Simulation summary

We ran r²SCAN+rVV10 on TaMoS2Te2 (space group Pm) and found that its volume per atom is 22.9 Å^3/atom.

We ran MACE-MPA-0 (machine-learned potential) on Ba$_{3}$TcO$_{6}$ (space group C2/m) and found that its volume per atom is 17.4 Å^3/atom.

We ran r2SCAN on Zr$_{3}$Ti$_{2}$Ag (space group P4/mmm) and found that its volume per atom is 20.2 Å^3/atom.

We ran r2SCAN on La$_{4}$CuZn (space group P4/mmm) and found that its volume per atom is 30.1 Å^3/atom.

We ran PET-OMAD-S (machine-learned potential) on Cs$_{2}$VOF$_{5}$ (space group I4mm) and found that its volume per atom is 19.7 Å^3/atom.

We ran r2SCAN on RuPd$_{3}$Si$_{4}$ (space group Pm) and found that its volume per atom is 14.3 Å^3/atom.

When Nb$_{6}$ZrV$_{2}$Cr$_{3}$ (space group Cmmm) is calculated with PBEsol, the volume per atom is 15.5 Å^3/atom.

When Ge5S2SeTe2 (space group Cm) is calculated with MACE-MPA-0 (machine-learned potential), the volume per atom is 25.1 Å^3/atom.

When SrCu2As2 (space group P4/nmm) is calculated with r2SCAN, the volume per atom is 18.6 Å^3/atom.

We ran MACE-MPA-0 (machine-learned potential) on Mg$_{4}$Au$_{2}$In (space group R$\bar{3}$m) and found that its volume per atom is 20.8 Å^3/atom.

We ran PET-OMat-S (machine-learned potential) on Au$_{4}$Ag$_{3}$Al (space group P4/mmm) and found that its volume per atom is 17.5 Å^3/atom.

We ran SevenNet-l3i5 (machine-learned potential) on Np$_{4}$S$_{3}$O (space group Pm$\bar{3}$m) and found that its volume per atom is 19.9 Å^3/atom.

When TiSn$_{3}$S$_{3}$Se$_{5}$ (space group Pm) is calculated with HSE06+D3, the volume per atom is 24.7 Å^3/atom.

We ran PBEsol on Cs3CoH6 (space group Fm-3m) and found that its volume per atom is 16.8 Å^3/atom.

We ran r2SCAN on Ta3TiV6Cu2 (space group R3m) and found that its volume per atom is 14.5 Å^3/atom.

We ran rVV10 on YGaI (space group P$\bar{3}$m1) and found that its volume per atom is 29.3 Å^3/atom.

When Ca4AuAgN2 (space group Amm2) is calculated with r²SCAN+D3(BJ)-ATM, the volume per atom is 19.6 Å^3/atom.

We ran PET-MAD-S 1.6 (machine-learned potential) on ZrTa$_{7}$C$_{4}$ (space group P3m1) and found that its volume per atom is 14.1 Å^3/atom.

When La$_{2}$NiTiO$_{6}$ (space group R$\bar{3}$) is calculated with PBEsol (remark: not the ground state), the volume per atom is 11.7 Å^3/atom.

When Hf$_{2}$TiMo$_{9}$ (space group Immm) is calculated with HSE06, the volume per atom is 16.2 Å^3/atom.

We ran r2SCAN on Sr4MgIn3 (space group R-3m) and found that its volume per atom is 34.0 Å^3/atom.

When LaPd$_{4}$In$_{2}$ (space group I4/mmm) is calculated with r2SCAN, the volume per atom is 19.3 Å^3/atom.

Measurements on CdS (F-43m) find a volume of 24.81 Å³/atom (diffraction). When B1 CdS is calculated with rev-vdW-DF2, the volume per atom is 20.4 Å^3/atom.

When Li$_{6}$Ni$_{2}$Ag (space group C2/m) is calculated with MACE-MPA-0 (machine-learned potential), the volume per atom is 14.1 Å^3/atom.

When MoVSe$_{2}$Te$_{2}$ (space group Pm) is calculated with rVV10, the volume per atom is 23.9 Å^3/atom.

When Ge6As4SbP (space group Cm) is calculated with HSE06+D3, the volume per atom is 24.3 Å^3/atom.

We ran PBEsol on Sr$_{2}$Au$_{3}$Al$_{6}$ (space group P$\bar{6}$2m) and found that its volume per atom is 21.0 Å^3/atom.

When Ta$_{8}$VCr$_{3}$Fe$_{4}$ (space group P4/mmm) is calculated with r2SCAN, the volume per atom is 14.6 Å^3/atom.

When SnGePb$_{6}$ (space group P$\bar{4}$2m) is calculated with SCAN, the volume per atom is 37.8 Å^3/atom.

When Cd$_{3}$Hg$_{2}$S$_{4}$Se (space group I$\bar{4}$m2) is calculated with PBEsol, the volume per atom is 25.6 Å^3/atom.

We ran PBEsol on MgPb$_{4}$Se$_{5}$ (space group C2/m) and found that its volume per atom is 26.8 Å^3/atom.

We ran r2SCAN on NiAuAgIn2 (space group P3m1) and found that its volume per atom is 19.0 Å^3/atom.